Calculated properties

r²SCAN+rVV10 run on IrSbTe [Pca21] finished: formation energy = -0.49 eV/atom
r²SCAN run on Pd7Sr12 [P-6] finished: volume = 31.9 Å³/atom
r²SCAN+U run on Mo3CoK2O11 [C2/c] finished: calculated band gap = 1.63 eV
HSEsol run on Al2BeTe4 [I-4] finished: calculated band gap = 2.31 eV
r²SCAN run on Ir4Ba7 [I-43m] finished: volume = 35.0 Å³/atom
r²SCAN run on CrTiO5P [C2/c] finished: formation energy = -2.54 eV/atom
GGA-PBE run on Cs2AgP [Cmcm] finished: volume = 36.2 Å³/atom
r²SCAN+rVV10 run on CuNbTi2 [P4/nmm] finished: net magnetic moment = 0.00 μB/atom
GGA-PBE run on ScYTm2O6 [P-1] finished: formation energy = -3.61 eV/atom
r²SCAN+U run on hexagonal MnSmO3 (remark: 4f moments left out; the magnetic order is undecided) finished: largest atomic moment = 3.28 μB, magnetisation = 0.24 T, lead of parallel spins over the best other order = -1 meV per magnetic atom
r²SCAN+U run on TiNi2Li2O5 [C2/c] finished: formation energy = -2.18 eV/atom
r²SCAN+rVV10 run on AgCN [R3m] finished: density = 4.43 g/cm³, energy above competing phases = 507 meV/atom, cohesive energy = 4.73 eV/atom; vs experiment: density = 3.95 g/cm³ (given as specific gravity)
GGA-PBE run on monoclinic V6C5 [C2/m] finished: bulk modulus = 236 GPa
GGA-PBE run on InSiTe3 [R-3] finished: formation energy = -0.22 eV/atom
HSEsol run on CuLuCaS3 [Cmcm] finished: calculated band gap = 2.13 eV
r²SCAN+U run on FeI2 [C2/m] finished: volume = 34.4 Å³/atom
GGA-PBE run on BeZnO2 [P41212] finished: formation energy = -2.02 eV/atom
r²SCAN run on Mn2P [F-43m] finished: formation energy = -0.35 eV/atom
r²SCAN run on Na2Ge3As2O12 [R-3] finished: volume = 10.2 Å³/atom
r²SCAN run on μ-Co7W6 finished: largest atomic moment = 1.87 μB, magnetisation = 0.41 T, size of the spin polarisation at Fermi level = 10 %, lead of parallel spins over the best other order = -7 meV per magnetic atom
r²SCAN run on YCa2Ge2Si2 [P42/nmc] finished: density = 3.97 g/cm³, cohesive energy = 4.27 eV/atom, states at Fermi level = 0.52 per eV per atom
HSE run on TaBiCs2O6 [Fm-3m] finished: calculated band gap = 1.13 eV
r²SCAN+rVV10 run on TiPb3O5 [P1] finished: volume = 17.4 Å³/atom
HSE run on AlBO3 [C2/c] finished: calculated band gap = 8.59 eV
r²SCAN+U+rVV10 run on MoVO5 [P4/n] finished: density = 4.29 g/cm³, energy above competing phases = -16 meV/atom
rev-vdW-DF2 run on HfTl2Br6 [P4/mnc] finished: volume = 31.8 Å³/atom
optB86b-vdW run on GaTlCl4 [I41/a] finished: net magnetic moment = 0.00 μB/atom
HSE run on KH4BO4 [I-4] finished: calculated band gap = 7.25 eV
r²SCAN run on palmierite-type Nb2Ba3O8 finished: volume = 17.4 Å³/atom; vs experiment: volume = 17.29 Å³/atom (diffraction)
r²SCAN run on VWC2 [P63/mmc] finished: density = 11.16 g/cm³, energy above competing phases = 71 meV/atom, cohesive energy = 7.29 eV/atom, states at Fermi level = 0.42 per eV per atom
G0W0@r²SCAN (with r²SCAN's spin-orbit coupling added) run on Hg3Te2Se [P31] finished: calculated least direct gap by G0W0 with spin-orbit coupling = 1.19 eV, calculated excess of the least direct gap over the band gap by G0W0 with spin-orbit coupling = 0.01 eV
r²SCAN+rVV10 run on SnInNaSe4 [I-4] finished: net magnetic moment = 0.00 μB/atom